Task: estimate the r2SCAN+rVV10 result for sodium substituting for tin (Na_{Sn}) in LiNbO3-type zinc metastannate (1 out of 8).
Answer: total spin magnetic moment of the cell 3 Bohr magnetons and largest atomic spin magnetic moment 0.232 Bohr magnetons

Q: What does r²SCAN give for the (110) face of orthorhombic manganese gallium boride (MnGaB) (space group #65) (11.1 Å thick film)?
A: The net magnetization is 0.7 μB/atom.

Q: What does SOGGA give for silver substituting for copper (Ag_{Cu}) in tetragonal V-Cu-Ga compound VCuGa₂ (space group #123) (1 out of 8) (remark: doubtful: it includes the strain energy of another functional's geometry)?
A: The substitutional energy is 0.7 eV.

Q: What does PBEsol give for the (001) face of monoclinic lutetium bismuth oxide (LuBiO₄) (space group #14) (7.6 Å thick film)?
A: The surface energy σ is 1.2 J/m2.

Task: estimate the r²SCAN result for Cs4RuO4 (space group I4/m) (remark: not the ground state).
Answer: average volume per atom 25 Å³/atom

Task: estimate the PBEsol result for a neutral Sn-on-Pd antisite (site 4 of 5) in Pd14SnSb (space group P4/mmm) (32-atom cell, from the pure elements).
Answer: defect formation enthalpy ΔHf -2.2 eV

Task: estimate the r²SCAN result for As substituting for P in a sheet of AgP2F12 (1 in 6).
Answer: substitutional energy 3.0 eV

Task: estimate the MACE-MPA-0 (machine-learned potential) result for rhombohedral Ti₈PbSi₃N₄ (space group #166).
Answer: ΔHf -1.1 eV atom⁻¹

Task: estimate the mBEEF result for rhombohedral In-Bi compound In₅Bi (space group #155).
Answer: D(E) averaged from about 0.4 eV below to about 0.4 eV above EF 0.450 states/eV per atom

Task: estimate the r²SCAN result for the (100) face of monoclinic calcium nickel antimonide (CaNi₃Sb₂) (space group #12) (7.1 Å thick film).
Answer: ⟨dNN⟩ 2.521 Å, slab thickness between the outermost nuclei 5.897 Å and shortest nearest-neighbor distance 2.359 Å

Q: What does HSE06 give for silicon substituting for vanadium (Si_{V}) in D022 vanadium trialuminide (1 out of 9)?
A: The substitutional energy is 4.2 eV.

Task: estimate the r2SCAN+rVV10 result for molybdenum(VI) oxide-II (space group #11).
Answer: length of lattice vector a 3.906 Å, lattice constant b 3.677 Å, c-axis lattice parameter 7.076 Å and β (conventional cell) 103.6 degrees
In the lab, it shows a = 3.954, b = 3.687, c = 7.095 Å (on the paper's own axes).